{"formula": "chalcostibite CuSbS2", "experimental value": "volume = 20.70 Å³/atom (diffraction)", "xc": "PBE", "volume [Å³/atom]": 21.3}
{"formula": "monoclinic Ti3Ge3Sb2S", "sg": "P21/m, No. 11", "xc": "r2SCAN", "net magnetic moment [μB/atom]": 0.00}